Formula & Symmetry & System & Theory & Calculated band gap [eV] & experiment \\
\hline
PoCl & C2/m & biaxially strained by +2.25% in the (001) plane & HSE06+D3(BJ) & 0.9 & - \\
Ca₂SiF₈ & C2/m & - & DFT-PBEsol & 7.3 & - \\
TiCuZnGa & Pmmm & - & DFT-r2SCAN & 0.0 & - \\
TiSi₃C₄ & P3m1 & +2.4% strain along [0001], no Poisson relaxation & DFT-HSE06 & 1.5 & - \\
CuPS & Pnma & - & OFR2 & 0.0 & - \\
MgCdSi₂P₄ & I4̄ & (001)-plane biaxial strain: +2.4%, cell clamped out of plane & HLE17 & 2.3 & - \\
33R-SiC & R3m & -1.5% biaxial strain in the (0001) plane & SG4 & 1.7 & unstrained SiC (33R, R3m): band gap 3.0 eV (4.2 K) \\
YAl₂InO₆ & R3̄ & - & r2SCAN+rVV10 & 4.5 & - \\
Ag₅Li & Pmmm & - & r2SCAN+SOC & 0.0 & - \\
RbCsIn₂Se₄ & P6̄m2 & - & DFT-HSE06 & 1.9 & - \\
Ti2Si3C5 & P3m1 & - & GW (G₀W₀@r2SCAN) & 1.3 & - \\
tetragonal barium titanium oxide & - & biaxially strained by -0.8% in the (110) plane & rSCAN & 2.3 & unstrained BaTiO3 (P4mm): band gap 3.2 eV \\
Cs2MoOCl5 & I4mm & - & SCAN0 & 4.0 & - \\
TlAsS₂ & R3m & - & r2SCAN+SOC & 0.8 & TlAsS2 (lorandite, P21/c): band gap 1.8 eV \\
ordered Mg₂Ge₀.₅Sn₀.₅ & R3̄m & - & SOGGA11-X & 1.6 & - \\
Cd₇Sn & Fm3̄m & same cell size and shape as Ag₇Sn & DFT-PBEsol & 0.0 & - \\
TiNbSi₂As₂ & P4mm & - & DFT-r2SCAN & 0.0 & - \\
AlB₃As₄ & R3m & P = 20 GPa & MS-PBEl & 0.0 & - \\
SrMgCo₂Si₂ & P3̄m1 & - & HSEsol & 0.0 & - \\
wolframite-type magnesium wolframate & - & shear strain of +2.25% between the [100] and [010] directions & DFT-HSE06 & 4.9 & unstrained MgWO4 (wolframite, P2/c): band gap 4.06 eV (direct, optical absorption) \\
AuSn₂In & I4̄m2 & same cell size and shape as AuAg₂In & DFT-HSE06 & 0.0 & - \\
Au₇Rh & Fm3̄m & same cell size and shape as Ir₇Rh & HSE12s+SOC & 0.0 & - \\
SrMg₂H₆ & P3̄1m & (112̄0)-plane biaxial strain: -2.25%, cell clamped out of plane & HISS & 4.4 & - \\
cubic perovskite barium metasilicate & - & - & SCAN & 2.2 & - \\